{"compound": "Ti5P3", "space_group": "P63/mcm", "system": "neutral Ti vacancy (5-fold site), 32-atom cell", "method": "r²SCAN", "average displacement of first-nearest-neighbor atoms away from the defect site [Å]": -0.015, "max. displacement of host atoms [Å]": 0.089}
{"compound": "Sc5AuAl4", "space_group": "P4/mmm", "system": "(110) surface, 9.5 Å film", "method": "r²SCAN", "calculated band-gap energy [eV]": 0.00}
{"compound": "orthorhombic Ag2ClBr(010) surface", "space_group": "Fmm2", "system": "thickness t = 5.9 Å", "method": "HSEsol", "calculated band-gap energy [eV]": 3.27}
{"compound": "trigonal WH", "space_group": "P-3m1", "system": "point defect Ta_{W}, 1-in-18 replacement", "method": "MS0", "remark": "doubtful: it includes the strain energy of another functional's geometry", "energy of substitution [eV]": -0.30}
{"compound": "rhombohedral Mg2Zn3STe4(11-20) surface", "space_group": "R3m", "system": "thickness t = 8.6 Å", "method": "HSE", "calculated band-gap energy [eV]": 2.88}
{"compound": "tetragonal Y5PtZn4", "space_group": "P4/mmm", "method": "GGA-PBEsol", "ΔHf [eV/atom]": -0.53}
{"compound": "tetragonal TiMnCo2", "space_group": "P4/mmm", "method": "RPA@PBEsol", "remark": "doubtful: it includes the strain energy of another functional's geometry", "enthalpy of mixing ΔH_mix from the Pm-3m end members TiCo and MnCo [meV atom⁻¹]": -87.44}
{"compound": "HP-LaPdSn(10-10) surface", "system": "thickness t = 19.7 Å", "method": "HISS", "calculated band-gap energy [eV]": 0.00}
{"compound": "tetragonal NbTe4", "space_group": "P4/mcc", "method": "optB86b-vdW", "ΔHf [eV/atom]": -0.32}
{"compound": "Pd2PtZn2O8", "space_group": "C2/m", "method": "GGA-PBEsol", "ΔHf [eV/atom]": -0.77}
{"compound": "monoclinic CsCu2Cl2I", "space_group": "P21/m", "method": "GGA-PBEsol", "volume per atom [Å3/atom]": 27.7}
{"compound": "monoclinic NaAlSe2", "space_group": "C2/c", "system": "point defect Sb_{Se}, 1-in-16 replacement", "method": "TPSSh", "calculated largest energy gap near the Fermi level [eV]": 1.715, "calculated E_LUMO − E_HOMO [eV]": 0.950, "total magnetic moment per cell [Bohr magnetons]": 1, "highest spin moment of any atom [Bohr magnetons]": 0.455}
{"compound": "lautite (CuAsS)", "system": "(110)-oriented surface, thickness t = 3.6 Å", "method": "GGA-PBEsol", "surface energy γ [J m-2]": 0.59}
{"compound": "fergusonite YNbO4", "space_group": "C2/c", "system": "point defect Si_{Nb}, 1-in-4 replacement", "method": "GGA-PBEsol", "energy of substitution [eV]": 2.79}
{"compound": "orthorhombic Sr2Zn3O5(010) surface", "space_group": "Immm", "system": "thickness t = 8.4 Å", "method": "r²SCAN+D3(BJ)", "calculated minimum direct band gap [eV]": 2.154}
{"compound": "monoclinic ScAl3Se4Te2", "space_group": "C2", "method": "GGA-PBEsol", "electron effective mass [m_0]": 0.34}
{"compound": "pseudobrookite-type MgTi2O5", "method": "r²SCAN", "a-axis length [Å]": 3.729, "b lattice parameter [Å]": 9.724, "c-axis length [Å]": 10.02, "measured": "a = 3.739, b = 9.719, c = 10.016 Å (powder XRD, on the paper's own axes)"}
{"compound": "AuGaS2", "space_group": "Cc", "method": "HSE", "closest atom–atom distance [Å]": 2.295}
{"compound": "hexagonal HfPo(10-10) surface", "space_group": "P63/mmc", "system": "thickness t = 6.4 Å", "method": "HSE", "calculated band-gap energy [eV]": 0.40}
{"compound": "tetragonal Hf3Te2", "space_group": "I4/mmm", "system": "point defect Cd_{Hf} (10-fold site), 1-in-15 replacement", "method": "rev-vdW-DF2", "density of states within about 0.4 eV of the Fermi energy [states/eV per atom]": 0.559}
{"compound": "tetragonal Cr2B", "space_group": "I4/mcm", "system": "point defect Ti_{Cr}, 1-in-16 replacement", "method": "PET-OMat-S (machine-learned potential)", "energy of substitution [eV]": -0.12}
{"compound": "monoclinic Cu2CdSiSe2Te2", "space_group": "C2", "system": "point defect Sb_{Si}, 1-in-5 replacement", "method": "HSE", "remark": "doubtful", "calculated largest energy gap near the Fermi level [eV]": 0.461, "total magnetic moment per cell [Bohr magnetons]": 1}
{"compound": "tetragonal BaMg6Ag2", "space_group": "P4/mmm", "system": "point defect V_{Ag}^{0}, 36-atom cell, μi = μi(pure element)", "method": "mBEEF", "remark": "doubtful: it includes the strain energy of another functional's geometry", "energy of formation [eV]": 1.05}
{"compound": "tetragonal IrNiSn4(101) surface", "space_group": "P4/mmm", "system": "thickness t = 10.9 Å", "method": "MACE-MPA-0 (machine-learned potential)", "surface energy γ [J m-2]": 0.64}